First-principles data

Q: What does DFT-HSE06 give for Rb2MgSnSe4 in I-42m?
A: The computed VBM–CBM gap is 3.0 eV.

Q: What does DFT-r2SCAN give for BaMg2AgAu4 in R-3m?
A: The average interband ε₂ between 800 and 2500 nm is 37.

Task: estimate the DFT-r2SCAN result for Ca2CuAg in P21/m.
Answer: formation energy per atom -0.2 eV atom⁻¹

Task: estimate the DFT-r2SCAN result for cubic ScTaCo4 in F-43m, cubic.
Answer: unscreened intraband plasma energy 3.07 eV, lowest volume plasmon energy E_p 16.28 eV, localised surface plasmon Q factor (−ε_1/ε_2) for 633 nm light 0.08, solar energy absorption of an opaque layer 37 %, T_lum (film thickness 10 nm) 15 % and average interband ε₂ between 800 and 2500 nm 52

Task: estimate the r²SCAN+rVV10 shifted to the HSE06 gap result for triclinic C10H14N3O8P in P-1, triclinic.
Answer: energy at which direct absorption first reaches 1 per micrometre 3.02 eV, computed absorption onset energy minus bandgap 0.00 eV, energy at which direct absorption first reaches 10 per micrometre 3.06 eV, α_direct at λ = 589 nm 0.00 per μm and theoretical maximum power conversion efficiency of a 0.5 μm thick solar cell from direct absorption 4.3 %

Task: estimate the DFT-r2SCAN result for monoclinic Sb6O13 in P2_1/m, monoclinic.
Answer: electron density-of-states effective mass 0.58 m0, N_c at 300 K 1.1e+19 cm^-3, CB1–CB2 separation 0.97 eV, effective mass (holes) 5.4 m0, m_dh* 5.7 m0 and N_v at 300 K 3.4e+20 cm^-3

Q: What does DFT-r2SCAN give for LaCoCuGa2 in P4/nmm?
A: The ρλ figure of merit along the worst transport axis is 132 ×10⁻¹⁶ Ω m².

Task: estimate the DFT-r2SCAN result for SrAg9Bi2 in R-3m.
Answer: n(Ag 4d) per atom summed over filled states 9.9, occupied Ag 4d band center relative to the Fermi level -4.78 eV, n(Bi 6s) per atom summed over filled states 2.0, occupied Bi 6s band center relative to the Fermi level -10.83 eV, n(Bi 6p) per atom summed over filled states 3.6 and occupied Bi 6p band center relative to the Fermi level -2.78 eV

Q: What does r²SCAN+U give for BaNbV2O8 in P-3m1?
A: The real part of the dielectric function at 633 nm is 3.3 and the imaginary relative permittivity (2nk) at 633 nm is 0.14.

Q: What does r²SCAN+rVV10 give for orthorhombic Te6O11Cl2 in Cmcm, orthorhombic?
A: The mean atomic volume is 16 Å³ per atom.
Experiment gives Te6O11Cl2 (P21/m) a volume of 16.12 Å³/atom (diffraction).

Q: What does DFT-r2SCAN give for orthorhombic YMg2Ir in Pnma, orthorhombic?
A: The Drude plasma frequency is 2.45 eV, the root mean square (RMS) electron velocity on the Fermi surface is 2.80 ×10⁵ m/s, the figure of merit ρ_0λ is 25.6 ×10⁻¹⁶ Ω m², the plasma frequency along the direction where it is lowest is 2.30 eV, the highest plasma frequency ω_p in any direction is 2.68 eV and the resistivity scaling figure of merit ρλ for the best axis is 21.7 ×10⁻¹⁶ Ω m².

Task: estimate the DFT-r2SCAN result for tetragonal Sr5AgGa2 in I4/mcm, tetragonal.
Answer: mean atoms-in-molecules (AIM) charge on Sr 1.16 e, mean atoms-in-molecules (AIM) charge on Ag -2.11 e and mean atoms-in-molecules (AIM) charge on Ga -1.78 e

Task: estimate the DFT-r2SCAN result for ScTi2W in P4/mmm.
Answer: average spin moment per Sc atom including induced moments 0.82 μB and average spin moment per Ti atom including induced moments 0.37 μB

Q: What does r²SCAN+rVV10 give for Rb3Y3NpTe8 in R-3m?
A: The N_v at 300 K is 4.8e+19 cm^-3, the ΔE to next VB (same spin) is 0.00 eV and the energy separation between the spin-up and spin-down valence-band maxima is 0.06 eV.

Task: estimate the DFT-r2SCAN result for the 119Sn Mössbauer effect in orthorhombic Mg11Ni4Sn9 in Cmmm, orthorhombic.
Answer: ⟨δ⟩ relative to CaSnO3 or SnO2 2.14 mm/s

Q: What does DFT-r2SCAN give for trigonal IrPtSn2 in P-3m1, trigonal?
A: The imaginary part of the interband dielectric function at 0.5 eV is 7.5, the imaginary part of the interband dielectric function at 0.75 eV is 5.6, the imaginary part of the interband dielectric function at 1 eV is 6.4, the imaginary part of the interband dielectric function at 1.25 eV is 14, the imaginary part of the interband dielectric function at 1.5 eV is 24 and the imaginary part of the interband dielectric function at 2 eV is 13.

Q: What does r²SCAN+rVV10 shifted to the HSE06 gap give for rhombohedral CsRb2LaCl6 in R3, rhombohedral?
A: The ordinary-ray index of refraction at a wavelength of 589 nm is 1.58 and the c-axis refractive index at 589 nm is 1.57.

Task: estimate the r²SCAN + SOC result for monoclinic SrCaCe2As4 in P2/m, monoclinic.
Answer: valence-band spin splitting 0.00 meV, coefficient α of the SOC-induced valence-band spin splitting 0.00 eV Å, conduction band spin-splitting energy 0.00 meV and spin-splitting coefficient α for conduction electrons 0.00 eV Å

Task: estimate the DFT-r2SCAN result for monoclinic Ba2Pd3Ga2 in C2/m, monoclinic.
Answer: magnitude of C_Q(Ga) 27.8 MHz and highest nuclear quadrupole resonance frequency of gallium 14.1 MHz

Task: estimate the DFT-r2SCAN result for Pd2SnSe3 in P-3m1.
Answer: average Bader volume of Pd 17.6 Å3, average Bader volume of Sn 21.8 Å3 and average Bader volume of Se 23.5 Å3

Q: What does r²SCAN+rVV10 give for monoclinic Rb3Sc2USe6 in C2/m, monoclinic?
A: The magnetic moment on the scandium atom is 0.05 μB and the magnetic moment on the uranium atom is 2.62 μB.

Task: estimate the r²SCAN+U shifted to the HSE06 gap result for Fe5O2F8 in P21/c.
Answer: refractive index (589 nm, nearly ⊥ bc plane) 1.73, n_b(589 nm) 1.77 and principal refractive index at 589 nm (axis inclined 4° to c) 1.99

Task: estimate the r²SCAN+rVV10 result for orthorhombic AgSeF5 in Pnma, orthorhombic.
Answer: computed minimum direct band gap 3.69 eV

Task: estimate the DFT-r2SCAN result for orthorhombic YMg5Ag in Cmcm, orthorhombic.
Answer: reflectance at 450 nm 68 %, reflectance at 550 nm 72 %, reflectance at 633 nm 73 % and reflectance at 650 nm 73 %